First-principles data

We ran r²SCAN on monoclinic TaMoGe2Si2 (C2/m, No. 12) and found that its resistivity ρ at 300 K is 18.1 μΩ·cm.

When SrZn2AlSi (Imm2) (on the lattice of CaZn2AlSi) is calculated with r²SCAN, the resistivity ρ at 300 K is 12.2 μΩ·cm.

When YNi2Cu4 (I4/mmm) (on the lattice of YNi2Zn4) is calculated with GGA-PBEsol, the resistivity ρ at 300 K is 16.2 μΩ·cm.

We ran r²SCAN on orthorhombic VTaP2 (Imm2, No. 44) (lattice fixed to that of VMoP2) (remark: doubtful) and found that its resistivity ρ at 300 K is 22.0 μΩ·cm.

When tetragonal Ir3InAl2 (P4/mmm, No. 123) (lattice fixed to that of Ni3InAl2) is calculated with r²SCAN, the resistivity ρ at 300 K is 4.4 μΩ·cm.

We ran r²SCAN on tetragonal Rh4IrAl5 (P4/mmm, No. 123) and found that its resistivity ρ at 300 K is 5.3 μΩ·cm.

When tetragonal TiGeAs (P4/nmm, No. 129) is calculated with r²SCAN, the resistivity ρ at 300 K is 23.6 μΩ·cm.

When tetragonal HfNi6Al (P4/mmm, No. 123) (lattice fixed to that of HfNi6Sn) is calculated with GGA-PBEsol, the resistivity ρ at 300 K is 23.8 μΩ·cm.

When monoclinic La2Ag3In (Cm, No. 8) is calculated with GGA-PBEsol, the resistivity ρ at 300 K is 68.2 μΩ·cm.

We ran r²SCAN on cubic PdAg7 (Fm-3m, No. 225) and found that its resistivity ρ at 300 K is 2.2 μΩ·cm.

When Hf3NbCN2 (I4mm) is calculated with r²SCAN, the resistivity ρ at 300 K is 42.8 μΩ·cm.

We ran GGA-PBEsol on cubic TaMo2 (Fd-3m, No. 227) (remark: doubtful) and found that its resistivity ρ at 300 K is 94.2 μΩ·cm.

When cubic Sc3ZnO (Pm-3m, No. 221) is calculated with r²SCAN, the resistivity ρ at 300 K is 23.9 μΩ·cm.

When CaY2Pt3 (P4/mmm) (on the lattice of CaSc2Pt3) is calculated with r²SCAN, the resistivity ρ at 300 K is 6.5 μΩ·cm.

We ran GGA-PBEsol on rock salt zirconium nitride ([001] axis strained uniaxially by -2.4%) and found that its resistivity ρ at 300 K is 10.6 μΩ·cm. When unstrained ZrN (Fm-3m) is measured, the resistivity is 13.5 μΩ cm (298 K, conductivity).

We ran r²SCAN on tetragonal Ta3In (P4/mmm, No. 123) and found that its resistivity ρ at 300 K is 27.7 μΩ·cm.

We ran r²SCAN on hexagonal Ta2NbN3 (P-62c, No. 190) and found that its resistivity ρ at 300 K is 12.5 μΩ·cm.

When Zr3IrNi2Zn3 (P-62m) is calculated with GGA-PBEsol, the resistivity ρ at 300 K is 55.9 μΩ·cm.

When Pd2GeSi (Pmc21) is calculated with r²SCAN, the resistivity ρ at 300 K is 14.9 μΩ·cm.

When NbWC (P4/nmm) is calculated with GGA-PBEsol, the resistivity ρ at 300 K is 24.2 μΩ·cm.

We ran r²SCAN on hexagonal Zr3AuAl3Si2 (P-62m, No. 189) (remark: doubtful) and found that its resistivity ρ at 300 K is 160.5 μΩ·cm.

We ran GGA-PBEsol on Cu (copper) and found that its resistivity ρ at 300 K is 1.7 μΩ·cm. As measured, Cu (Fm-3m) has a resistivity of 1.71 μΩ cm (fcc, 300 K).

When W2C (P-31m) is calculated with r²SCAN, the resistivity ρ at 300 K is 46.9 μΩ·cm. Experiment gives W2C (hexagonal) a resistivity of 81 μΩ cm.

We ran r²SCAN on WVN (P3m1) and found that its resistivity ρ at 300 K is 27.0 μΩ·cm.